First-principles data

r2SCAN meta-GGA run on ordered In0.5Ga0.5P0.5Sb0.5 (space group Pmn2_1), lattice fixed to that of InGaAsSb finished: DOS near E_F (about ±0.2 eV) = 0.015 states/eV per atom
DD-PBE0 run on Ba2SiF8 (space group C2/m) finished: calculated energy band gap = 11.8 eV
r2SCAN meta-GGA run on sulvanite-type copper vanadium telluride finished: theoretical density = 6.064 g/cc, mean nearest-neighbor separation = 2.559 Å, cell length a = 5.905 Å, avg. NN distance at the Cu site (4 neighbors) = 2.558 Å; vs observed: a = 5.859 Å (powder)
HSE06 hybrid DFT run on dimagnesium tricarbide (space group Pnnm), (001) biaxial strain, ε_∥ = -3.6%, ε_⊥ = 0 finished: calculated E_g^dir = 3.891 eV, E_strained − E_unstrained = 27.77 meV atom⁻¹, direction-averaged in-plane stress σ_ip (positive for tension) = -10.41 GPa
r2SCAN+D3(BJ) run on Zr3S3SeTe2 (space group Cm), (001) biaxial strain, ε_∥ = +3%, ε_⊥ = 0 finished: E_strained − E_unstrained = 21.82 meV atom⁻¹, direction-averaged in-plane stress σ_ip (positive for tension) = 4.195 GPa
SCAN+rVV10 run on Sc2SbTe (space group R-3m) finished: DOS near E_F (about ±0.2 eV) = 0.501 states/eV per atom, average v_F = 5.035 10⁵ m/s
DFT (PBEsol) run on fcc Ir (space group Fm-3m), -2.25% uniaxial strain along [111] finished: DOS near E_F (about ±0.2 eV) = 0.898 states/eV per atom, average v_F = 7.966 10⁵ m/s, unscreened plasma energy averaged over polarisation directions = 10.83 eV, bare in-plane plasma frequency ω_p,ab = 10.85 eV, Drude plasma energy ħω_p along the c axis = 10.79 eV, product of resistivity and electron mean free path, averaged over directions = 3.666 10⁻¹⁶ Ω m²; vs observed: Ir (Fm-3m): product of resistivity and mean free path = 3.8 10⁻¹⁶ Ω m² (film, 295 K, by Fuchs' model, Fuchs-Sondheimer fit of resistivity against thickness)
DFT (PBEsol) run on NbCo2Ga intermetallic (space group I4/mmm) finished: calculated energy band gap = 0.0 eV
DFT-LDA run on strontium monoaluminate (space group C2) (remark: doubtful: it includes the strain energy of another functional's geometry) finished: ΔH_f = -3.3 eV/atom; vs observed: SrAl2O4 (P21): formation enthalpy = -2325 kJ/mol (298 K, Barin's thermochemical tables)
PET-MAD-S 1.6 (machine-learned potential) run on Ti4Ga3 intermetallic (space group P6/mmm) finished: volume = 16 Å³ per atom
rVV10 run on Ti2MoS5Se (space group Cm), lattice fixed to that of W2MoS5Se finished: lowest q = 0 optical phonon frequency ν_opt (minus sign if imaginary) = 71.22 cm-1
r2SCAN meta-GGA run on yttrium gallium nitride (Y3GaN) (space group Pm-3m) finished: cell length a = 4.736 Å, theoretical density = 5.477 g/cc, mean nearest-neighbor separation = 2.564 Å, shortest center-to-vertex distance in the Ga coordination polyhedron = 3.349 Å, distance from Ga to its farthest first-shell neighbor = 3.349 Å